r2SCAN run on FeAl6 (#63) finished: volume = 14.6 Å³/atom
r2SCAN run on AgCo2NiF8 (Cmmm) (remark: not the ground state) finished: volume = 12.2 Å³/atom
r2SCAN+D3(BJ) run on MgBe7C4 (#215) finished: volume = 7.5 Å³/atom
PBEsol run on La4MgIn3 (#166) finished: volume = 29.7 Å³/atom
PBEsol run on K2PtTe2 (Immm) finished: volume = 31.8 Å³/atom
N12 run on Cd2Zn3S2Se3 (#8) finished: volume = 23.4 Å³/atom
PBEsol run on Mo2TaNb3Al2C6 (Pm) finished: volume = 11.5 Å³/atom
r2SCAN run on Nb2RuCo3 (#166) finished: volume = 13.2 Å³/atom
r2SCAN run on SrRuO3 (#194) finished: volume = 12.7 Å³/atom; vs measured: SrRuO3 (Pnma): volume = 12.08 Å³/atom (diffraction)
PET-OMat-S (machine-learned potential) run on Nb2Co3Zn2 (#166) finished: volume = 14.3 Å³/atom
PET-OMat-S (machine-learned potential) run on Hf3TaMn2Au18 (#107) finished: volume = 18.2 Å³/atom
vdW-DF2 run on Mn8Si (#139) finished: volume = 11.4 Å³/atom
PBEsol run on In2Ti2O7 (#12) finished: volume = 13.7 Å³/atom
r2SCAN run on Cs3K2AuBi2 (C2/m) finished: volume = 43.3 Å³/atom
SevenNet-l3i5+D3(BJ) (machine-learned potential) run on HfZr3S8 (R-3m) finished: volume = 22.3 Å³/atom
PET-OMat-S (machine-learned potential) run on Lu2Cu2In (#127) finished: volume = 20.0 Å³/atom
PBEsol run on Mg4Zn3CdS8 (#1) finished: volume = 21.5 Å³/atom
PBEsol run on Hf2TaRu (#123) finished: volume = 17.9 Å³/atom
r2SCAN run on YScIr (#62) finished: volume = 22.0 Å³/atom
r2SCAN run on BaSrCu2Si2 (P-3m1) finished: volume = 23.9 Å³/atom
PET-MAD-S 1.6 (machine-learned potential) run on RaNaAgSiS4 (#5) finished: volume = 24.9 Å³/atom
PBEsol+D3(BJ)+U run on chalcopyrite ZnSnAs2 (I-42d) finished: volume = 24.0 Å³/atom; vs measured: volume = 25.04 Å³/atom (diffraction)
r2SCAN run on PdIn4 (#125) (remark: doubtful) finished: volume = 24.8 Å³/atom
HSE06 run on LiAgAlGaS4 (#82) finished: volume = 20.8 Å³/atom